Calculated properties

At the LDA level, Al2As3In3P2 (R3m) (ε_biax = +1% in the (0001) plane) shows a calculated band gap of 0.27 eV.

According to HSE06, ZrRuAuZn intermetallic (Pmmm) (fixed ZrRuRhZn cell) has a density of states within about 0.2 eV of the Fermi energy of 0.562 states/eV per atom and an average band velocity magnitude at EF of 3.959 10⁵ m/s.

According to PET-OMat-S (machine-learned potential), MoCo5 (P-62m) has an average volume per atom of 11.3 Å^3/atom.

According to PBEsol, lithium aluminum disulfide (R-3m) has an E_f of -1.29 eV/atom.

At the PBEsol level, CuGaInLiTe4 (I-4) (remark: doubtful) shows a static εr of 13.0.

According to PBEsol, NaSSeY (Cmmm) has a calculated band gap of 1.54 eV.

At the r²SCAN+SOC level, HfZrTa2N2 (Imma) shows a density of states within about 0.4 eV of the Fermi energy of 0.424 states/eV per atom and a mixing enthalpy with respect to P4/nmm ZrTaN and P4/nmm HfTaN of 1.318 meV atom⁻¹.

At the SOGGA level, YHfInGa intermetallic (F-43m) shows a density of states within about 0.2 eV of the Fermi energy of 0.963 states/eV per atom and an average band velocity magnitude at EF of 3.710 10⁵ m/s.

At the HSE06 level, the lead mercury sulfide PbHg3S4 (I-42m) shows a calculated direct band gap of 2.099 eV.

At the rev-vdW-DF2 level, magnesium indium selenide (I-42m) ((110)-plane biaxial strain: +1.6%, cell clamped out of plane) shows a calculated band gap of 0.92 eV.

According to LDA, defect chalcopyrite mercury indium selenide has an average volume per atom of 27.0 Å^3/atom. Experimentally, it has a volume of 28.00 Å³/atom (diffraction).

At the HSE06 level, stannite CdCu2SiTe4 (ε_biax = +1% in the (001) plane) (remark: without LO-TO splitting) shows a highest phonon wavenumber at q = 0 (without LO–TO splitting) of 363 cm-1.

According to r²SCAN+D3(BJ)-ATM, the strontium palladium oxide SrPdO3 (C2/m) has an average volume per atom of 13.4 Å^3/atom.

At the rVV10 level, BrI2Sc (Cm) shows a calculated direct band gap of 2.218 eV.

At the r2SCAN level, the hafnium tantalum platinum sulfide HfTa2Pt2S10 (C2/m) (ε_biax = +1.5% in the (100) plane) shows a calculated band gap of 0.00 eV.

At the r2SCAN level, pentacopper silicide (P-62m) shows an average volume per atom of 11.5 Å^3/atom.